DFT results

SCAN run on SrMgCu₂Ge₂ (P3̄m1, trigonal) finished: ΔHf = -0.41 eV atom⁻¹
PBEsol+D3(BJ) run on Sb₂SSeTe (P2₁/m, monoclinic), +2% isotropic strain within the (010) plane finished: calculated Eg^dir = 0.387 eV
DFT (r2SCAN) run on TaNi₂Ge₃ (P4/mmm, tetragonal) finished: a = 2.926 Å, unit-cell parameter c = 10.01 Å, mass density = 10.00 g/cm^3, average nearest-neighbor distance = 2.544 Å, mean bond length at the Ge site for 4-fold coordination = 2.533 Å
DFT (r2SCAN) run on YZr₂N₃ (I4/mmm, tetragonal), +1% isotropic strain within the (001) plane finished: lowest optical-branch frequency at the BZ center (negative for an imaginary mode) = 175.5 1/cm
LDA+U run on SrMgZnAl (F-43m), at 1.5 GPa finished: mean atomic volume = 21.1 Å3/atom
hybrid DFT (HSE06) run on KNaLiVTe₄ (I4̄, tetragonal) finished: calculated Eg^dir = 1.300 eV
optB88-vdW run on MgCu₂SiS₂Se₂ (Fmm2, orthorhombic) finished: conduction-band effective mass = 0.18 mₑ
HISS+SOC run on BaPtSi₃ (I4mm, tetragonal) finished: calculated bandgap energy = 0.00 eV; vs lab value: band gap = 0 eV (a metal, no gap)
GAM run on SrY₂O₄ (Fd3̄m, cubic) finished: conduction-band effective mass = 0.45 mₑ
DFT-PBEsol run on Sc₂HfO₄ (Cmmm, orthorhombic) finished: electronic density of states near the Fermi level (within about 0.2 eV) = 0.325 states/eV per atom, shear modulus (VRH average) = 86.97 GPa, Hill-averaged Young's modulus = 214.8 GPa, Poisson's ratio (Voigt–Reuss–Hill average) = 0.235, vL (polycrystal) = 6.219 km/s, aggregate shear-wave velocity VS = 3.660 km/s
hybrid DFT (HSE06) run on CrGe₂ (P6₂22, hexagonal), in the CrSi₂ lattice finished: calculated Eg^dir = 1.467 eV
DFT-PBEsol run on Mg2ZnO3 (I4/mmm), -0.8% uniaxial strain along [001] finished: calculated bandgap energy = 2.43 eV
DFT-PBEsol run on BaNbNiAs₂ (I4̄m2, tetragonal) finished: second-order elastic constant C33 = 96.85 GPa, second-order elastic constant C44 = 34.26 GPa, directionally averaged bare plasma frequency = 2.452 eV, Drude ħω_p (ab-plane component) = 2.665 eV, c-axis unscreened plasma energy = 1.959 eV, direction-averaged resistivity scaling figure of merit (ρ0λ) = 20.75 10⁻¹⁶ Ω m²
DFT-PBEsol run on HfPd₂Al (I4/mmm, tetragonal) finished: calculated bandgap energy = 0.00 eV; vs lab value: HfPd2Al (L2_1, Fm-3m): band gap = 0 eV (a metal, no gap)
PET-MAD-S 1.6 (machine-learned potential) run on FrAgF₅ (C2/m, monoclinic) (remark: without LO-TO splitting) finished: highest-frequency Γ mode without LO–TO splitting = 612 1/cm
DFT-PBEsol run on A15 V3Au (Pm-3n), -1.2% biaxial strain in the (001) plane finished: lowest optical-branch frequency at the BZ center (negative for an imaginary mode) = 76.54 1/cm
rev-vdW-DF2 run on MgPb3SnTe5 (R3m) finished: hole effective mass (harmonic mean over directions) = 0.127 mₑ
hybrid DFT (HSE06) run on Ba₂OS (R3̄m, rhombohedral) finished: calculated bandgap energy = 3.03 eV
PET-MAD-S 1.6 (machine-learned potential) run on InGaAl₃Sb₅ (R3m, rhombohedral) finished: second-order elastic constant C44 = 21.90 GPa, Poisson's ratio (Voigt–Reuss–Hill average) = 0.279, theoretical Vickers hardness (Hv, empirical model) = 3.787 GPa, vL (polycrystal) = 4.141 km/s, aggregate shear-wave velocity VS = 2.294 km/s, Debye temperature (elastic) = 243.6 K
DFT (r2SCAN) run on Sc₂ZrTiAg₈ (I4/mmm, tetragonal) finished: mean atomic volume = 18.3 Å3/atom
DFT-PBEsol run on Sc₅Al₂N₇ (R3̄m, rhombohedral), +0.5% isotropic strain within the (0001) plane (remark: without LO-TO splitting) finished: highest-frequency Γ mode without LO–TO splitting = 707 1/cm
DFT-PBEsol run on Ti₃Zn₆SiGe₂ (C2/m, monoclinic) finished: electronic density of states near the Fermi level (within about 0.4 eV) = 0.363 states/eV per atom, shear modulus (VRH average) = 76.30 GPa, Hill-averaged Young's modulus = 189.8 GPa, highest Γ-point phonon frequency of the simulation cell = 332.8 1/cm, energy of mixing ΔE_mix (reference states: TiZn₂Si and TiZn₂Ge, both in space group P4/mmm) = 1.529 meV per atom, Poisson's ratio (Voigt–Reuss–Hill average) = 0.244
DFT (r2SCAN) run on K₂PbHfTe₄ (P2/m, monoclinic) finished: hole effective mass (harmonic mean over directions) = 0.378 mₑ
PET-OMAD-S (machine-learned potential) run on MgPt₆Pd (Fm3̄m, cubic) finished: shear modulus (VRH average) = 78.48 GPa, Hill-averaged Young's modulus = 211.9 GPa, second-order elastic constant C11 = 301.2 GPa, second-order elastic constant C12 = 202.3 GPa, second-order elastic constant C44 = 107.0 GPa, Poisson's ratio (Voigt–Reuss–Hill average) = 0.350
DFT (r2SCAN) run on TiV₃ (Cmcm, orthorhombic) finished: mean atomic volume = 14.2 Å3/atom
DFT-PBEsol run on CsAuS (Cmcm) finished: Debye temperature (elastic) = 105.2 K
mBEEF run on MgSc₂Pd₃ (P4/mmm, tetragonal), +2.4% uniaxial strain parallel to [110] finished: strain energy per atom = 4.161 meV per atom, applied uniaxial stress (σ > 0 for tension) = 3.209 GPa
PET-OMat-S (machine-learned potential) run on PtAuSn₄ (P4/mmm, tetragonal) finished: mean atomic volume = 24.8 Å3/atom
DFT (r2SCAN) run on Ca2V2O7 (C2/m) (remark: doubtful) finished: hole effective mass (harmonic mean over directions) = 3.733 mₑ
DFT-PBEsol run on La₂PtGe₃ (Imm2, orthorhombic) finished: B0 = 91 GPa
hybrid DFT (HSE06) run on SnSi₄C₂Ge₃ (Imm2, orthorhombic) finished: calculated bandgap energy = 0.00 eV
DFT (r2SCAN) run on Ba₂SrCu₃O₆ (C2/m, monoclinic), +0.8% isotropic strain within the (100) plane finished: longest O bond length in the first coordination shell = 1.989 Å, out-of-plane strain ε⊥ for the (100) orientation = -0.588 %